DFT results

compound	space group	system	method	remark	result	experiment
bismuth scandium sulfide BiScS₃	Pnma	temperature: 300	Boltzmann equation in r²SCAN+rVV10	-	average lattice thermal conductivity at room temperature from the Boltzmann transport equation with r2SCAN 2.85 W m-1 K-1; lattice thermal conductivity along the least conductive direction at room temperature (BTE, r2SCAN) 1.33 W m-1 K-1; κL,max/κL,min at room temperature (r2SCAN, BTE) 4.20; mean relative spectral width of the phonon modes at room temperature from Boltzmann transport theory at the r²SCAN level 1.92 %; Wigner coherence term as a fraction of the total lattice thermal conductivity at room temperature (r2SCAN, Boltzmann transport) 7.23 %	-
Ca4MnO5	R-3m	temperature: 300, grain: 50	Boltzmann equation in r²SCAN	without scattering by spins	average lattice thermal conductivity at room temperature from the Boltzmann transport equation with r2SCAN 5.45 W m-1 K-1; lattice thermal conductivity along the least conductive direction at room temperature (BTE, r2SCAN) 3.46 W m-1 K-1; κL,max/κL,min at room temperature (r2SCAN, BTE) 1.86; r²SCAN κl,avg at room temperature and grain size d = 50 nm 4.4 W m-1 K-1	-
ordered ZnTe₀.₅Se₀.₅	P-4m2	temperature: 300, grain: 1	Boltzmann equation in r²SCAN+rVV10	-	average lattice thermal conductivity at room temperature from the Boltzmann transport equation with r2SCAN 13.11 W m-1 K-1; lattice thermal conductivity along the least conductive direction at room temperature (BTE, r2SCAN) 12.40 W m-1 K-1; κL,max/κL,min at room temperature (r2SCAN, BTE) 1.09; mean relative spectral width of the phonon modes at room temperature from Boltzmann transport theory at the r²SCAN level 1.12 %; Wigner coherence term as a fraction of the total lattice thermal conductivity at room temperature (r2SCAN, Boltzmann transport) 0.44 %; orientationally averaged lattice thermal conductivity κ_lat for 1 nm grains at room temperature from the Boltzmann transport equation with r2SCAN 0.475 W m-1 K-1	-
Zn5Se4S	I-4	temperature: 300	Boltzmann equation in r²SCAN	-	average lattice thermal conductivity at room temperature from the Boltzmann transport equation with r2SCAN 15.84 W m-1 K-1; lattice thermal conductivity along the least conductive direction at room temperature (BTE, r2SCAN) 15.32 W m-1 K-1; κL,max/κL,min at room temperature (r2SCAN, BTE) 1.05; mean relative spectral width of the phonon modes at room temperature from Boltzmann transport theory at the r²SCAN level 1.16 %; Wigner coherence term as a fraction of the total lattice thermal conductivity at room temperature (r2SCAN, Boltzmann transport) 1.01 %	-
ZnIn2GeN4	Pc	temperature: 300, grain: 20	Boltzmann equation in r²SCAN	-	average lattice thermal conductivity at room temperature from the Boltzmann transport equation with r2SCAN 35.59 W m-1 K-1; lattice thermal conductivity along the least conductive direction at room temperature (BTE, r2SCAN) 31.62 W m-1 K-1; κL,max/κL,min at room temperature (r2SCAN, BTE) 1.25; mean relative spectral width of the phonon modes at room temperature from Boltzmann transport theory at the r²SCAN level 0.42 %; Wigner coherence term as a fraction of the total lattice thermal conductivity at room temperature (r2SCAN, Boltzmann transport) 0.31 %; r²SCAN κl,avg at room temperature and grain size d = 20 nm 4.97 W m-1 K-1	-
ordered Mg₀.₂₅Cd₀.₇₅S	I-42m	temperature: 300	Boltzmann equation in r²SCAN	-	average lattice thermal conductivity at room temperature from the Boltzmann transport equation with r2SCAN 8.28 W m-1 K-1; κ_lat along the lowest-conductivity axis (T = 300 K, r²SCAN) 7.94 W m-1 K-1; κL,max/κL,min at room temperature (r2SCAN, BTE) 1.06; mean relative spectral width of the phonon modes at room temperature from Boltzmann transport theory at the r²SCAN level 1.35 %; Wigner coherence term as a fraction of the total lattice thermal conductivity at room temperature (r2SCAN, Boltzmann transport) 1.21 %	-
MgGeP2	I-42d	-	Boltzmann equation in r²SCAN	-	average lattice thermal conductivity at room temperature from the Boltzmann transport equation with r2SCAN 23.66 W m-1 K-1; lattice thermal conductivity along the least conductive direction at room temperature (BTE, r2SCAN) 22.57 W m-1 K-1; κL,max/κL,min at room temperature (r2SCAN, BTE) 1.15; mean relative spectral width of the phonon modes at room temperature from Boltzmann transport theory at the r²SCAN level 0.67 %; Wigner coherence term as a fraction of the total lattice thermal conductivity at room temperature (r2SCAN, Boltzmann transport) 0.93 %	-
calcium zirconium oxide Ca₂ZrO₄	Pbca	temperature: 300	Boltzmann equation in r²SCAN	-	average lattice thermal conductivity at room temperature from the Boltzmann transport equation with r2SCAN 4.67 W m-1 K-1; lattice thermal conductivity along the least conductive direction at room temperature (BTE, r2SCAN) 4.40 W m-1 K-1; κL,max/κL,min at room temperature (r2SCAN, BTE) 1.16; mode-averaged phonon linewidth normalized by frequency at room temperature with the r2SCAN meta-GGA 2.2 %; off-diagonal share of κ_lat at room temperature with the r2SCAN meta-GGA 14.7 %	-
MgHfO₃ (magnesium hafnate)	R-3	temperature: 300	Boltzmann equation in r²SCAN	-	average lattice thermal conductivity at room temperature from the Boltzmann transport equation with r2SCAN 9.39 W m-1 K-1; lattice thermal conductivity along the least conductive direction at room temperature (BTE, r2SCAN) 9.33 W m-1 K-1; κL,max/κL,min at room temperature (r2SCAN, BTE) 1.02; mode-averaged phonon linewidth normalized by frequency at room temperature with the r2SCAN meta-GGA 1.7 %; Wigner coherence term as a fraction of the total lattice thermal conductivity at room temperature (r2SCAN, Boltzmann transport) 3.33 %	-
In₂Te₂S	Cc	temperature: 300	Boltzmann equation in r²SCAN+rVV10	-	average lattice thermal conductivity at room temperature from the Boltzmann transport equation with r2SCAN 2.28 W m-1 K-1; lattice thermal conductivity along the least conductive direction at room temperature (BTE, r2SCAN) 1.73 W m-1 K-1; κL,max/κL,min at room temperature (r2SCAN, BTE) 1.68; mean relative phonon linewidth at room temperature (dispersion-corrected r2SCAN) 1.8 %; wave-like tunneling fraction of the lattice thermal conductivity at room temperature from r2SCAN with van der Waals corrections 2.26 %	-
epsilon-iron monosilicide	P2₁3	temperature: 300	Boltzmann equation in r²SCAN	-	average lattice thermal conductivity at room temperature from the Boltzmann transport equation with r2SCAN 28.43 W m-1 K-1; lattice thermal conductivity along the least conductive direction at room temperature (BTE, r2SCAN) 28.43 W m-1 K-1; κL,max/κL,min at room temperature (r2SCAN, BTE) 1.00; mean relative spectral width of the phonon modes at room temperature from Boltzmann transport theory at the r²SCAN level 0.35 %; Wigner coherence term as a fraction of the total lattice thermal conductivity at room temperature (r2SCAN, Boltzmann transport) 0.45 %	thermal conductivity 10.1 W/(m K) (293 K)
indium aluminum phosphide InAl₂P₃	Cmc2₁	temperature: 300	Boltzmann equation in r²SCAN	-	average lattice thermal conductivity at room temperature from the Boltzmann transport equation with r2SCAN 27.33 W m-1 K-1; κ_lat along the lowest-conductivity axis (T = 300 K, r²SCAN) 26.2 W m-1 K-1; κL,max/κL,min at room temperature (r2SCAN, BTE) 1.10; mean relative spectral width of the phonon modes at room temperature from Boltzmann transport theory at the r²SCAN level 0.50 %; Wigner coherence term as a fraction of the total lattice thermal conductivity at room temperature (r2SCAN, Boltzmann transport) 0.00 %	-
GdAlO3 perovskite	Pnma	temperature: 300, grain: 20	Boltzmann equation in r²SCAN	without scattering by spins	average lattice thermal conductivity at room temperature from the Boltzmann transport equation with r2SCAN 9.92 W m-1 K-1; lattice thermal conductivity along the least conductive direction at room temperature (BTE, r2SCAN) 8.69 W m-1 K-1; κL,max/κL,min at room temperature (r2SCAN, BTE) 1.27; r²SCAN κl,avg at room temperature and grain size d = 20 nm 3.79 W m-1 K-1	-
Ga4GeSb2Se	I-42m	-	Boltzmann equation in r²SCAN	-	average lattice thermal conductivity at room temperature from the Boltzmann transport equation with r2SCAN 8.86 W m-1 K-1; lattice thermal conductivity along the least conductive direction at room temperature (BTE, r2SCAN) 8.30 W m-1 K-1; κL,max/κL,min at room temperature (r2SCAN, BTE) 1.10; mean relative spectral width of the phonon modes at room temperature from Boltzmann transport theory at the r²SCAN level 0.89 %; Wigner coherence term as a fraction of the total lattice thermal conductivity at room temperature (r2SCAN, Boltzmann transport) 1.24 %	-
AgCuZnGeTe4	I-4	temperature: 300, grain: 20	Boltzmann equation in r²SCAN	-	average lattice thermal conductivity at room temperature from the Boltzmann transport equation with r2SCAN 3.63 W m-1 K-1; lattice thermal conductivity along the least conductive direction at room temperature (BTE, r2SCAN) 3.47 W m-1 K-1; κL,max/κL,min at room temperature (r2SCAN, BTE) 1.07; mean relative spectral width of the phonon modes at room temperature from Boltzmann transport theory at the r²SCAN level 1.93 %; Wigner coherence term as a fraction of the total lattice thermal conductivity at room temperature (r2SCAN, Boltzmann transport) 2.18 %; r²SCAN κl,avg at room temperature and grain size d = 20 nm 1.06 W m-1 K-1	-
ordered BeTe₀.₇₅Se₀.₂₅	P-43m	temperature: 300	Boltzmann equation in r²SCAN+rVV10	-	average lattice thermal conductivity at room temperature from the Boltzmann transport equation with r2SCAN 43.63 W m-1 K-1; lattice thermal conductivity along the least conductive direction at room temperature (BTE, r2SCAN) 43.63 W m-1 K-1; κL,max/κL,min at room temperature (r2SCAN, BTE) 1.00; mean relative spectral width of the phonon modes at room temperature from Boltzmann transport theory at the r²SCAN level 0.30 %; Wigner coherence term as a fraction of the total lattice thermal conductivity at room temperature (r2SCAN, Boltzmann transport) 0.00 %	-
AgIn₂AsTe₂	Cc	temperature: 300	Boltzmann equation in r²SCAN+rVV10	-	average lattice thermal conductivity at room temperature from the Boltzmann transport equation with r2SCAN 1.91 W m-1 K-1; lattice thermal conductivity along the least conductive direction at room temperature (BTE, r2SCAN) 1.78 W m-1 K-1; κL,max/κL,min at room temperature (r2SCAN, BTE) 1.20; mean relative spectral width of the phonon modes at room temperature from Boltzmann transport theory at the r²SCAN level 3.30 %; Wigner coherence term as a fraction of the total lattice thermal conductivity at room temperature (r2SCAN, Boltzmann transport) 5.43 %	-
Sr2MgH6	P-3	temperature: 300	Boltzmann equation in r²SCAN+rVV10	-	average lattice thermal conductivity at room temperature from the Boltzmann transport equation with r2SCAN 6.02 W m-1 K-1; κ_lat along the lowest-conductivity axis (T = 300 K, r2SCAN+rVV10) 5.02 W m-1 K-1; maximum-to-minimum directional phonon thermal conductivity ratio at room temperature from vdW-corrected r²SCAN 1.6; mean relative phonon linewidth at room temperature (dispersion-corrected r2SCAN) 3.4 %; Wigner coherence term as a fraction of the total lattice thermal conductivity at room temperature (r2SCAN, Boltzmann transport) 4.78 %	-
MgSnO₃ (magnesium metastannate)	R3c	temperature: 300, grain: 20	Boltzmann equation in r²SCAN	-	average lattice thermal conductivity at room temperature from the Boltzmann transport equation with r2SCAN 17.89 W m-1 K-1; lattice thermal conductivity along the least conductive direction at room temperature (BTE, r2SCAN) 16.57 W m-1 K-1; κL,max/κL,min at room temperature (r2SCAN, BTE) 1.24; mean relative spectral width of the phonon modes at room temperature from Boltzmann transport theory at the r²SCAN level 1.02 %; Wigner coherence term as a fraction of the total lattice thermal conductivity at room temperature (r2SCAN, Boltzmann transport) 1.47 %; r²SCAN κl,avg at room temperature and grain size d = 20 nm 4.74 W m-1 K-1	MgSnO3 (phase not stated): thermal conductivity 0.0761 W/(cm K), or 7.61 W/(m K) (317.3 K, bulk density 5.18 g/cm3, water absorption 0.26%)
PbTi2O6	Pbcn	temperature: 300, grain: 20	Boltzmann equation in r²SCAN	-	average lattice thermal conductivity at room temperature from the Boltzmann transport equation with r2SCAN 3.95 W m-1 K-1; lattice thermal conductivity along the least conductive direction at room temperature (BTE, r2SCAN) 3.08 W m-1 K-1; κL,max/κL,min at room temperature (r2SCAN, BTE) 1.47; mean relative spectral width of the phonon modes at room temperature from Boltzmann transport theory at the r²SCAN level 2.74 %; Wigner coherence term as a fraction of the total lattice thermal conductivity at room temperature (r2SCAN, Boltzmann transport) 18.71 %; r²SCAN κl,avg at room temperature and grain size d = 20 nm 2.1 W m-1 K-1	-
mercury zinc telluride Hg₂ZnTe₃	Imm2	temperature: 300, grain: 50	Boltzmann equation in r²SCAN	-	average lattice thermal conductivity at room temperature from the Boltzmann transport equation with r2SCAN 0.92 W m-1 K-1; lattice thermal conductivity along the least conductive direction at room temperature (BTE, r2SCAN) 0.80 W m-1 K-1; κL,max/κL,min at room temperature (r2SCAN, BTE) 1.33; mean relative spectral width of the phonon modes at room temperature from Boltzmann transport theory at the r²SCAN level 5.99 %; Wigner coherence term as a fraction of the total lattice thermal conductivity at room temperature (r2SCAN, Boltzmann transport) 8.01 %; r²SCAN κl,avg at room temperature and grain size d = 50 nm 0.5 W m-1 K-1	-
ordered Cd₀.₂Zn₀.₈Se₀.₈S₀.₂	I-4	temperature: 300	Boltzmann equation in r²SCAN	-	average lattice thermal conductivity at room temperature from the Boltzmann transport equation with r2SCAN 7.64 W m-1 K-1; κ_lat along the lowest-conductivity axis (T = 300 K, r²SCAN) 7.30 W m-1 K-1; r2SCAN anisotropy ratio (max/min) of the lattice thermal conductivity κL at room temperature 1.07; mode-averaged phonon linewidth normalized by frequency at room temperature with the r2SCAN meta-GGA 1.4 %; Wigner coherence term as a fraction of the total lattice thermal conductivity at room temperature (r2SCAN, Boltzmann transport) 1.68 %	-
indium vanadium oxide InV₂O₅	C2/c	temperature: 300, grain: 50	Boltzmann equation in r²SCAN	without scattering by electrons or spins	average lattice thermal conductivity at room temperature from the Boltzmann transport equation with r2SCAN 6.73 W m-1 K-1; lattice thermal conductivity along the least conductive direction at room temperature (BTE, r2SCAN) 5.83 W m-1 K-1; κL,max/κL,min at room temperature (r2SCAN, BTE) 1.25; r²SCAN κl,avg at room temperature and grain size d = 50 nm 4 W m-1 K-1	-
InGeTe₃	R-3	temperature: 300	Boltzmann equation in r²SCAN+rVV10	-	average lattice thermal conductivity at room temperature from the Boltzmann transport equation with r2SCAN 1.75 W m-1 K-1; lattice thermal conductivity along the least conductive direction at room temperature (BTE, r2SCAN) 0.71 W m-1 K-1; κL,max/κL,min at room temperature (r2SCAN, BTE) 3.21; mean relative spectral width of the phonon modes at room temperature from Boltzmann transport theory at the r²SCAN level 2.63 %; Wigner coherence term as a fraction of the total lattice thermal conductivity at room temperature (r2SCAN, Boltzmann transport) 5.79 %	thermal conductivity 1.083 W/(m K) (polycrystal, 300 K, less the electrons' part, total conductivity less the Wiedemann-Franz electronic part)
AgCuHgSiS₄	Pc	temperature: 300	Boltzmann equation in r²SCAN	-	average lattice thermal conductivity at room temperature from the Boltzmann transport equation with r2SCAN 0.64 W m-1 K-1; lattice thermal conductivity along the least conductive direction at room temperature (BTE, r2SCAN) 0.52 W m-1 K-1; κL,max/κL,min at room temperature (r2SCAN, BTE) 1.38; mode-averaged phonon linewidth normalized by frequency at room temperature with the r2SCAN meta-GGA 5.3 %; off-diagonal share of κ_lat at room temperature with the r2SCAN meta-GGA 23.18 %	-
sodium niobium oxide NaNb₃O₆	Immm	temperature: 300	Boltzmann equation in r²SCAN	without scattering by electrons	average lattice thermal conductivity at room temperature from the Boltzmann transport equation with r2SCAN 8.03 W m-1 K-1; κ_lat along the lowest-conductivity axis (T = 300 K, r²SCAN) 7.00 W m-1 K-1; κL,max/κL,min at room temperature (r2SCAN, BTE) 1.25	-
delafossite CuGaO2	R-3m	temperature: 300	Boltzmann equation in r²SCAN	-	average lattice thermal conductivity at room temperature from the Boltzmann transport equation with r2SCAN 29.95 W m-1 K-1; κ_lat along the lowest-conductivity axis (T = 300 K, r²SCAN) 23.54 W m-1 K-1; r2SCAN anisotropy ratio (max/min) of the lattice thermal conductivity κL at room temperature 1.82; mode-averaged phonon linewidth normalized by frequency at room temperature with the r2SCAN meta-GGA 1.7 %; Wigner coherence term as a fraction of the total lattice thermal conductivity at room temperature (r2SCAN, Boltzmann transport) 0.47 %	-
scandium indium sulfide ScIn₃S₆	I4₁/amd	temperature: 300	Boltzmann equation in r²SCAN	-	average lattice thermal conductivity at room temperature from the Boltzmann transport equation with r2SCAN 2.24 W m-1 K-1; κ_lat along the lowest-conductivity axis (T = 300 K, r²SCAN) 2.23 W m-1 K-1; r2SCAN anisotropy ratio (max/min) of the lattice thermal conductivity κL at room temperature 1.02; mode-averaged phonon linewidth normalized by frequency at room temperature with the r2SCAN meta-GGA 2.7 %; Wigner coherence term as a fraction of the total lattice thermal conductivity at room temperature (r2SCAN, Boltzmann transport) 13.24 %	-
SrMg2N2	P-3m1	temperature: 300	Boltzmann equation in r²SCAN	-	average lattice thermal conductivity at room temperature from the Boltzmann transport equation with r2SCAN 10.72 W m-1 K-1; κ_lat along the lowest-conductivity axis (T = 300 K, r²SCAN) 8.00 W m-1 K-1; κL,max/κL,min at room temperature (r2SCAN, BTE) 1.51; mean relative spectral width of the phonon modes at room temperature from Boltzmann transport theory at the r²SCAN level 1.64 %; Wigner coherence term as a fraction of the total lattice thermal conductivity at room temperature (r2SCAN, Boltzmann transport) 1.79 %	-
Sc₂SiSe	I4₁/amd	temperature: 300, grain: 20	Boltzmann equation in r²SCAN+rVV10	without scattering by electrons; metallic, and in good metals electrons carry most of the heat; the lattice part leaves out scattering by electrons, so may be too high	average lattice thermal conductivity at room temperature from the Boltzmann transport equation with r2SCAN 23.79 W m-1 K-1; lattice thermal conductivity along the least conductive direction at room temperature (BTE, r2SCAN) 18.37 W m-1 K-1; κL,max/κL,min at room temperature (r2SCAN, BTE) 1.44; average lattice thermal conductivity at room temperature for a grain size of 20 nm (r2SCAN+rVV10) 8.15 W m-1 K-1	-
MgCd2Te3	Imm2	temperature: 300, grain: 20	Boltzmann equation in r²SCAN+rVV10	-	average lattice thermal conductivity at room temperature from the Boltzmann transport equation with r2SCAN 4.25 W m-1 K-1; lattice thermal conductivity along the least conductive direction at room temperature (BTE, r2SCAN) 3.98 W m-1 K-1; κL,max/κL,min at room temperature (r2SCAN, BTE) 1.16; mean relative spectral width of the phonon modes at room temperature from Boltzmann transport theory at the r²SCAN level 1.78 %; Wigner coherence term as a fraction of the total lattice thermal conductivity at room temperature (r2SCAN, Boltzmann transport) 1.87 %; average lattice thermal conductivity at room temperature for a grain size of 20 nm (r2SCAN+rVV10) 1.08 W m-1 K-1	-
Zn2GaO2N	Cmc21	temperature: 300	Boltzmann equation in r²SCAN	-	average lattice thermal conductivity at room temperature from the Boltzmann transport equation with r2SCAN 36.27 W m-1 K-1; lattice thermal conductivity along the least conductive direction at room temperature (BTE, r2SCAN) 26.45 W m-1 K-1; κL,max/κL,min at room temperature (r2SCAN, BTE) 1.58; mode-averaged phonon linewidth normalized by frequency at room temperature with the r2SCAN meta-GGA 0.8 %	-